Calculated properties

crystal; symmetry; system; method; remark; theoretical band gap [eV]; measured
FeBr₃ (ferric bromide); R3̄; at 1 GPa; LDA+U; -; 1.29; -
SrAgO2; P4/mmm; -; r2SCAN; -; 0.00; -
ScB6As7; R3; -; evGW@r2SCAN; -; 1.94; -
MnTiVSe₄; Cm; spins 90° spiral; WC; -; 0.00; -
A-type Y2O3; P-3m1; -1% uniaxial strain along [11-20]; HSE06; -; 5.77; unstrained Y2O3 (cubic, Ia-3): band gap = 5.6 eV
Y₂Ni₈SiGe; Immm; -; r2SCAN; -; 0.00; -
gurimite (barium orthovanadate); -; -2% biaxial strain in the (0001) plane; LDA; -; 3.80; unstrained Ba3V2O8 (R-3m): optical gap = 3.57 eV (powder, diffuse reflectance edge)
HfTe₅ (hafnium pentatelluride); Cmcm; -4.5% uniaxial strain along [100], other dimensions held; HSE06+D3(BJ); -; 0.00; unstrained HfTe5 (Cmcm): band gap = 0.01 eV (single crystal, 4.2 K, magneto-infrared Landau level spectroscopy)
Co₆SnTeSe; I4mm; no spin; HSEsol; -; 0.00; -
LaZrNO₂; I2₁2₁2₁; -; HSE06@PBE; -; 3.55; LaZrNO2 (Pnma): band gap = 2.8 eV
SrSn₃Ti₄O₁₂; Amm2; at 12 GPa; evGW0@PBEsol; -; 2.94; -
Lu₆Ga₂N; Fm3̄m; -; HSE06; -; 0.00; -
PbS (lead sulphide); I4/mmm; -; HSE06; -; 1.22; PbS (phase not stated): band gap = 0.4 eV (195 K)
In2Ga3P5; Cm; -; HSE06; doubtful: the k-mesh, or the interpolation on it, may be too coarse; 2.05; "Ga0.6In0.4P (alloy, F-43m): band gap = 1.85 eV (approximate; 30-35 nm film made by In ion implantation of GaP(111) and annealing)"
NiAl3; Pmmm; -; HSE06; -; 0.00; NiAl3 (Pnma): band gap = 0 eV (metallic, no gap)
CaS₂ (calcium disulfide); Pna2₁; -; MN12-SX; -; 3.42; -
Ag12CuAu; Cmmm; +1% uniaxial strain along [100], other dimensions held; r2SCAN; -; 0.00; -
CaCo₂Ga₂; I4/mmm; on the lattice of CaCo2Si2; HISS+SOC; -; 0.00; -
KHgN₃O₆; R3; -; BEEF-vdW; -; 1.23; -
MgPbMo₂O₈; I4̄; -; LDA; -; 2.14; -
MgCd₃Zn₂Se₆; Cm; -1% biaxial strain in the (001) plane; sX-LDA; -; 1.69; -
RuCoCuAl; P4mm; +6.75% shear strain between [001] and [110]; LDA (VWN); -; 0.00; -
GdHgGa; P6₃/mmc; +2% uniaxial strain along [1-100]; vdW-DF2; -; 0.00; -
Al₂BAs₃; Imm2; +2.25% shear strain between [001] and [100]; DD-r2SCANH; -; 1.45; -
Na2PbI4; P2/m; -; HSE06; -; 3.22; -
SnPt4S7Se3; P3m1; -; GFN1-xTB (tight binding); -; 0.23; -
SrRh₂SiGe; Fmm2; Fmm2 order; r2SCAN; -; 0.00; -
MnCu3; Pm-3m; -; r2SCAN; not the ground state; 0.00; -
W₂RuNi; P4/mmm; -; r2SCAN; -; 0.00; -
KB₂SbO₆; R3̄; -; SCAN; -; 4.45; -
MnFe₄Co₂Pd; P4/mmm; -; PBEsol; -; 0.00; -
LaSc₃Co₄Ge₂Si₂; I4mm; -1% biaxial strain in the (001) plane; HSE06; -; 0.00; -